At the r2SCAN level, ScPt2Pb in P63/mmc shows a highest vibration at Γ, without the longitudinal shift of 192 cm⁻¹, a lowest optical vibration of 33 cm⁻¹ and a frequency of Sc in step with its own copies of 163 cm⁻¹.
According to Meep, on r2SCAN with the gap of HSE06, HfTaNbON4 in Cmc21 has a wire-grid extinction ratio at 248 nm of 47.1 dB and a wire-grid transmittance at 248 nm of 39 %.
According to Boltzmann equation in r2SCAN, with Ga's mass set to 27, CuAu-ordered Ga0.5Al0.5N (temperature: 300, mass of: Ga, mass: 27.0) has a share of the lattice thermal conductivity that is tunnelling between modes at 300 K by the Boltzmann equation in r2SCAN, with one element's mass changed of 0.00 %, a share of the heat-carrying phonons' scattering that is by four-phonon collisions at 300 K by the Boltzmann equation in r2SCAN, with one element's mass changed of 2.0 %, a free path beyond which half of the heat is carried at 300 K by the Boltzmann equation in r2SCAN, with one element's mass changed of 182.2 nm, a lattice thermal conductivity along a at 300 K by the Boltzmann equation in r2SCAN, with one element's mass changed of 239.77 W/(m K), a lattice thermal conductivity along b at 300 K by the Boltzmann equation in r2SCAN, with one element's mass changed of 239.77 W/(m K) and a lattice thermal conductivity along c at 300 K by the Boltzmann equation in r2SCAN, with one element's mass changed of 230.02 W/(m K).
At the r2SCAN+rVV10 level, cubic CuS in F-43m, No. 216 (no spin) shows a volume of 17.0 Å³/atom. In experiments on CuS (P63/mmc), the volume is 17.01 Å³/atom (diffraction).
According to r2SCAN+U, orthorhombic Cu2RaO4 in Fmmm, No. 69 has a magnetic moment of 0.00 μB/atom.
At the r2SCAN level, tetragonal BiSc2O in P4/nmm, No. 129 shows a volume of 18.7 Å³/atom.
At the Meep, on r2SCAN+rVV10 with the gap of HSE06 level, Na3PSe4 in P-421c shows a wire-grid extinction ratio at 193 nm of 28.8 dB and a wire-grid transmittance at 193 nm of 30 %.
At the G₀W₀@r2SCAN level, rhombohedral TiZrS3 in R-3, No. 148 (start: r²SCAN) shows a lifetime of electrons at 2 eV by G0W0 of 2.3 fs, an inelastic mean free path of electrons at 2 eV by G0W0 of 0.3 nm, a lifetime of holes at 2 eV by G0W0 of 12.3 fs, an inelastic mean free path of holes at 2 eV by G0W0 of 4.8 nm and an inelastic mean free path of electrons at 5 eV by G0W0 of 0.4 nm.